{"compound": "monoclinic ordered W0.5Mo0.5GeSi(100) slab", "space_group": "#12", "system": "16.0 Å film", "method": "PBEsol", "density of states within about 0.2 eV of the Fermi level [states/eV per atom]": 0.443}
{"compound": "cubic ordered AgBr0.75Cl0.25", "space_group": "#221", "system": "Li at the Ag position (next to 4 Br and 2 Cl), 1 in 16", "method": "GFN1-xTB (tight binding)", "computed widest gap near the Fermi level [eV]": 1.617, "computed gap between filled and empty levels [eV]": 1.617}
{"compound": "hexagonal Ca2Y2CAs2", "space_group": "#187", "system": "Se at the As position, 12.5% Se", "method": "PBE", "remark": "doubtful", "density of states within about 0.4 eV of the Fermi level [states/eV per atom]": 0.245}
{"compound": "orthorhombic MgGeN2(100) slab", "system": "13.8 Å film", "method": "PBEsol", "mean distance to the nearest neighbour [Å]": 1.877, "distance between the film's outermost nuclei [Å]": 12.11, "shortest distance between two atoms [Å]": 1.757}
{"compound": "rhombohedral BiSbFe2O6", "space_group": "#146", "system": "Pb at the Fe position (6-fold site), 1 in 8", "method": "PBE", "computed widest gap near the Fermi level [eV]": 0.498, "computed gap between filled and empty levels [eV]": 0.498}
{"compound": "6H-SiC", "space_group": "P63mc", "system": "P substituting for Si (site 2 of 3), 1 in 24", "method": "PBE", "remark": "doubtful", "net spin moment of the cell [μB]": 0.364, "largest spin moment on one atom [μB]": 0.017}
{"compound": "ZrTi3Si3Ge", "space_group": "Pm", "system": "neutral Si vacancy (site 2 of 3), 32-atom cell, from the pure elements", "method": "PET-OMat-S (machine-learned potential)", "defect formation energy [eV]": 2.05}
{"compound": "hexagonal GeO2(0001) slab", "system": "7.5 Å film", "method": "PBEsol", "electron affinity [eV]": 5.05}
{"compound": "tetragonal Li4BaN2", "space_group": "#141", "method": "PBE+D4", "remark": "doubtful: it includes the strain energy of another functional's geometry", "energy of formation [eV/atom]": -0.48}
{"compound": "triclinic InGaAlAs3", "space_group": "#1", "system": "neutral vacant As site (site 1 of 6), 24-atom cell, from the pure elements", "method": "revPBE", "remark": "doubtful: it includes the strain energy of another functional's geometry", "defect formation energy [eV]": 2.60}
{"compound": "orthorhombic Zr2TiC3(001) slab", "space_group": "#71", "system": "4.9 Å film", "method": "PBEsol", "remark": "doubtful: it includes the strain energy of another functional's geometry", "surface energy [J/m2]": 3.51}
{"compound": "YSc2AlN4", "space_group": "P1", "method": "PBEsol", "energy of formation [eV/atom]": -1.71}
{"compound": "monoclinic YInGa3Al3N8", "space_group": "#6", "method": "TPSS", "remark": "doubtful: it includes the strain energy of another functional's geometry", "energy of mixing from In2Ga3Al3N8 and Y2Ga3Al3N8 in the Pm structure [meV/atom]": 0.694}
{"compound": "γ-Ge3N4", "space_group": "#227", "system": "C at the N position, 6.25% C", "method": "PBE", "computed widest gap near the Fermi level [eV]": 1.217, "computed gap between filled and empty levels [eV]": 0.000}
{"compound": "Ti2CN", "space_group": "P4/mmm", "system": "(110) surface, 6.4 Å film", "method": "PBEsol", "density of states within about 0.2 eV of the Fermi level [states/eV per atom]": 0.320}
{"compound": "cubic La4Pt4BiSb3", "space_group": "#215", "method": "MACE-MPA-0+D3(BJ) (machine-learned potential)", "shear modulus (Hill average) [GPa]": 29.66, "Young's modulus (Hill average) [GPa]": 80.77, "highest zone-centre vibration of the computed cell [cm⁻¹]": 149.3, "energy of mixing from LaPtBi and LaPtSb in the F-43m structure [meV/atom]": -0.467, "Poisson's ratio (Hill average)": 0.362, "longitudinal speed of sound in a polycrystal [km/s]": 3.663}
{"compound": "K2Be2AsP", "space_group": "P-6m2", "method": "HSE06@PBE", "computed band gap [eV]": 1.62}
{"compound": "CdO", "system": "slab cut parallel to the (110) plane, about 9 Å thick, with Mg for the outermost Cd", "method": "PBEsol", "mean distance to the nearest neighbour [Å]": 2.044, "height between the outermost atoms [Å]": 6.623, "distance from a replaced site to the nearest atom of the rest of the film [Å]": 1.930}
{"compound": "In2TeSe", "space_group": "P3m1", "system": "sheet, 1 layer", "method": "r2SCAN+D3(BJ)", "remark": "doubtful", "electron affinity [eV]": 4.33}
{"compound": "monoclinic ordered LiTa0.5Nb0.5O3", "space_group": "#5", "method": "HSE06", "computed band gap [eV]": 5.27}
{"compound": "rock-salt BaS", "space_group": "Fm-3m", "lab value": "formation enthalpy = -460 kJ/mol (298 K)", "method": "PBE", "energy of formation [eV/atom]": -2.12}
{"compound": "D022 TaAl3(100) slab", "system": "7.7 Å film", "method": "RPBE", "remark": "doubtful: it includes the strain energy of another functional's geometry", "surface energy [J/m2]": 1.91}
{"compound": "rhombohedral Zr2IrAuSn2(11-20) slab", "space_group": "#160", "system": "6.8 Å film", "method": "PBEsol", "work function [eV]": 4.31}
{"compound": "monoclinic TaVZr2C2N2", "space_group": "#6", "method": "PBE", "computed band gap [eV]": 0.00}
{"compound": "Ge3Si3P4As2", "system": "Se at the As position (next to 2 Ge and 1 Si) in a sheet, 1 in 6", "method": "PBE", "computed widest gap near the Fermi level [eV]": 1.411, "computed gap between filled and empty levels [eV]": 0.000}
{"compound": "Cu2Sb-type MnAlGe", "space_group": "P4/nmm", "lab value": "a = 3.914, c = 5.933 Å (diffraction), density = 5.65 g/cm³ (tetragonal)", "method": "PBEsol", "lattice constant a [Å]": 3.849, "lattice constant c [Å]": 5.825, "density [g/cm³]": 5.949, "mean distance to the nearest neighbour [Å]": 2.506, "shortest distance between two atoms [Å]": 2.499}
{"compound": "TiMo", "space_group": "Cmmm", "system": "(010) surface, 4.6 Å film", "method": "LDA", "work function [eV]": 5.05}
{"compound": "Hf2CN", "space_group": "R-3m", "system": "(10-10) surface, 3.7 Å film", "method": "LDA", "density of states within about 0.2 eV of the Fermi level [states/eV per atom]": 0.645}
{"compound": "trirutile MgSb2O6", "system": "neutral Sb-on-Mg antisite defect, 36-atom cell, from the pure elements", "method": "SevenNet-0 (machine-learned potential)", "defect formation energy [eV]": 5.71}
{"compound": "hcp Ir", "space_group": "#194", "system": "neutral Ir self-interstitial, 36-atom cell, from the pure elements", "method": "GFN1-xTB (tight binding)", "defect formation energy [eV]": 3.36}
{"compound": "monoclinic IrCu5(100) slab", "space_group": "#12", "system": "6.3 Å film", "method": "PBE", "density of states within about 0.2 eV of the Fermi level [states/eV per atom]": 0.623}
{"compound": "NbReS4", "system": "Ta at the Nb position in a sheet, 25% Ta", "method": "HSE06@PBE", "ionization energy [eV]": 6.01}